In2BrI (Amm2), (010) surface, 11.6 Å film / r²SCAN / ionization energy: 5.0 eV
Mo2SeTe3 (P3m1), Bi substituting for Te (site 2 of 3), 16.7% Bi / GGA-PBE (remark: doubtful) / total spin moment per cell: 0.119 Bohr magnetons / maximum local spin moment: 0.082 Bohr magnetons
Ti₂Rh₃Co₃ (P4̄m2), Ni_{Co} center (next to 4 Co, 4 Rh and 4 Ti), 8.33% Ni / GGA-PBE / electronic DOS in a window of about ±0.4 eV centered on the Fermi energy: 1.162 states/eV per atom / spin polarization ratio near the Fermi energy: -17.13 % / total spin moment per cell: 6.429 Bohr magnetons / maximum local spin moment: 0.817 Bohr magnetons
ZnSiO₃ (zinc metasilicate) (C2/m), neutral V_{Zn} center, 30-atom cell / GGA-PBEsol / total spin moment per cell: 2 Bohr magnetons / maximum local spin moment: 0.242 Bohr magnetons
Cd3Zn2S3Se2 (Cm), Bi substituting for S (next to 1 Cd and 3 Zn), 1 in 9 / GGA-PBEsol / substitutional energy: 2.9 eV
β-lead(II) oxide, atomically thin sheet, 2 layers / PBE+D3(BJ) / calculated minimum direct energy gap: 2.592 eV; vs experimental value: bulk PbO (P4/nmm): smallest direct gap = 2.84 eV (300 K, optical absorption)
Ga₄Al₂P₅N (C2) / GGA-PBEsol / hole conductivity effective mass (directional harmonic mean): 0.261 mₑ / shear modulus (VRH average): 55.01 GPa / VRH Young's modulus: 138.6 GPa / frequency of the highest optical mode at Γ in the computed cell: 584.1 cm^-1 / enthalpy of mixing ΔH_mix from the I4̄m2 end members Ga₂AlN₃ and Ga₂AlP₃: 69.75 meV per atom / Poisson's ratio (Voigt–Reuss–Hill average): 0.260
Mg₅In (P6̄2m) / PET-OMAD-S (machine-learned potential) / average volume per atom: 22 Å³/atom
Si₂CGe (P4̄m2), (100) surface, 5.2 Å film / GGA-PBEsol / calculated band gap Eg: 0.0 eV
Cs₅Sr₂BiSb₂ (I4mm) / PET-OMAD-S (machine-learned potential) / E_f: -0.6 eV atom⁻¹
TaRuN (P4/nmm), (100) surface, 4.5 Å film / GGA-PBE / work function: 4.3 eV
NbWMoSi₆ (Fmm2) / GGA-PBE / electronic DOS in a window of about ±0.4 eV centered on the Fermi energy: 0.255 states/eV per atom
CdI2-type hafnium disulfide, atomically thin sheet, 3 layers / PBE0@PBE / calculated band gap Eg: 2.7 eV; vs experimental value: bulk HfS2 (P-3m1): band gap = 1.96 eV
Al₂O₃ (aluminum oxide) (R3m), (112̄0) surface, 7.6 Å film / HSE06@PBE / ionization energy: 8.0 eV
γ-germanium nitride (Fd3̄m) / PBE0@PBE / calculated band gap Eg: 4.1 eV
WVO₄ (P6̄m2), N_{O} center (next to 3 V), 1 in 16 / PBE+D3(BJ) / a-axis length: 2.799 angstrom / unit cell dimension c: 9.766 angstrom / mean dopant-site bond length (CN = 3): 1.906 angstrom / lattice volume change on a per-atom basis: 0.210 %
Pd2GeSi (P21), (001) surface, 16.1 Å film / GGA-PBE (remark: doubtful: the cells may differ in a second way, such as a distortion that only some of them made, so their differences needn't come from the stated change) / work function: 4.6 eV
γ-alane, (010) surface, 7.4 Å film / r²SCAN (remark: doubtful: it includes the strain energy of another functional's geometry) / E_surf: 0.4 J m-2
Cr₂VO₄ (Fd3̄m), neutral v_{V} center, 28-atom cell / GGA-PBEsol / electronic DOS in a window of about ±0.4 eV centered on the Fermi energy: 0.306 states/eV per atom / spin polarization ratio near the Fermi energy: 58.69 % / total spin moment per cell: 30.53 Bohr magnetons / maximum local spin moment: 2.909 Bohr magnetons
Bi₂Sb₂Se₃Te₂S (Cm) / PBE+D3(BJ) / Te–neighbour distance averaged over the 3 closest atoms: 3.052 angstrom / S–neighbour distance averaged over the 3 closest atoms: 2.949 angstrom
InGa₃Al₂N₆ (P4̄m2) / SevenNet-l3i5 (machine-learned potential) / E_f: -0.7 eV atom⁻¹
Zn₅S₃Se₂ (C2), (100) surface, 17.3 Å film / HSEsol / E_vac − E_CBM: 4.1 eV
Ge₂SSe (Pmn2₁), Cl_{S} center, 12.5% Cl / rev-vdW-DF2 / a-axis length: 3.793 angstrom / b-axis length: 10.95 angstrom / unit cell dimension c: 4.246 angstrom / mean dopant-site bond length (CN = 3): 2.768 angstrom / lattice volume change on a per-atom basis: -0.643 %
P-gold(I) bromide, atomically thin sheet, 2 layers / HSE06@PBE / ionization energy: 5.7 eV
rh-indium(III) oxide, (0001) surface, 7.3 Å film / GGA-PBE / ionization energy: 6.8 eV; vs experimental value: In2O3 (Ia-3): ionisation energy = 8.15 eV
NaLiTa₂O₆ (R3) / MACE-MPA-0 (machine-learned potential) / bulk modulus B0: 71 GPa
Cs3RbF4 (Pm-3m), K substituting for Rb, 1 in 4 / HSEsol / calculated widest gap in the density of states around EF: 7.083 eV / calculated energy gap between occupied and unoccupied states: 7.083 eV
Bi₅SbSe₉, atomically thin sheet / r²SCAN+D4 (remark: doubtful) / ionization energy: 5.9 eV
hexagonal niobium disilicide / GGA-PBEsol / average volume per atom: 14 Å³/atom; vs experimental value: volume = 14.60 Å³/atom (diffraction)
NbWSi₄ (P1̄) / PET-MAD-S 1.6 (machine-learned potential) / shear modulus (VRH average): 159.0 GPa / VRH Young's modulus: 366.2 GPa / Poisson's ratio (Voigt–Reuss–Hill average): 0.152 / polycrystalline longitudinal elastic wave velocity vl: 7.069 km s⁻¹ / transverse sound velocity vt of the polycrystalline aggregate: 4.529 km s⁻¹ / θD^el: 616.1 K
SnSi3Ge4 (R3m), neutral Ge vacancy (site 1 of 4), 32-atom cell, from the pure elements / MACE-MPA-0 (machine-learned potential) / ΔEf: 2.2 eV
Nb₂V₂CN₃ (Cm), (010) surface, 4.6 Å film / GGA-PBE / E_surf: 2.4 J m-2